Calculated properties

With PBE+D2, we obtain for In5As3Sb2 (Cm, monoclinic) a calculated electronic band gap of 0.00 eV. Experimentally, InAs0.6Sb0.4 (random alloy without CuPt ordering, F-43m) has a band gap of 0.12 eV (film, 13 K, photoluminescence).
With DFT (PBE), we obtain for SnSi4Ge5 (Cm, monoclinic) an average volume per atom of 23.3 Å³/atom.
With DFT (PBEsol), we obtain for Al substituting for Zn (site 2 of 3) in MgZn3O4 (P3m1) (under -2% of biaxial strain in the (0001) plane, 1 in 12) a lattice parameter a of 3.186 Å, a c-axis length of 10.58 Å, an average of the 4 shortest interatomic distances from the doping site of 1.803 Å and a relative change in volume per atom of 0.032 %.
With DFT (PBEsol), we obtain for a (110) slab of CaC2-I (I4/mmm, tetragonal) (10.8 Å thick layer) a surface formation energy of 0.43 J m-2.
With HSE06@PBE, we obtain for an isolated sheet of 1T-HfS2 (P-3m1, trigonal) (3-layer-thick film) an ionization energy of 6.85 eV.
With MACE-MPA-0 (machine-learned potential), we obtain for θ-Al2Cu (I4/mcm) an average volume per atom of 14.9 Å³/atom. When it is measured, the volume is 14.96 Å³/atom (diffraction).
Calculations on a (010) slab of TiGeO4 (Cmmm, orthorhombic) (6.5 Å thick layer) with DFT (PBE) yield a surface formation energy of 0.57 J m-2.
With r2SCAN+D3(BJ), we obtain for a (100) surface slab of AlGaInAs3 (thickness ≈ 8 Å, indexed as {100} in the underlying tetragonal cell) an ionization energy of 5.26 eV.
Calculations on an isolated sheet of Sb4SSe3Te2 (Cm, monoclinic) (thickness 1 layer) with rev-vdW-DF2 (remark: doubtful) yield an ionization energy of 5.84 eV.
With DFT (PBEsol), we obtain for a neutral scandium monovacancy in Cu3ScSe3 (R-3, rhombohedral) (28-atom simulation cell) an average outward relaxation of the first-neighbor shell around the defect of -0.064 Å and a largest host-atom relaxation distance of 0.161 Å.
With PW91, we obtain for Br substituting for S (next to 3 Sn) in MoSn3S8 (R-3m) (12.5% Br) an electronic density of states near the Fermi level (within about 0.4 eV) of 0.354 states/eV per atom.
Calculations on Ge substituting for Al in Al2AsP (P-4m2) (1 in 16) with revPBE+D3(BJ) (remark: doubtful: the moment doesn't fit the electron count, so bands are partly filled on this k-mesh) yield a calculated widest gap in the density of states around EF of 1.151 eV and a calculated energy of the lowest unoccupied state relative to the highest occupied state of 0.000 eV.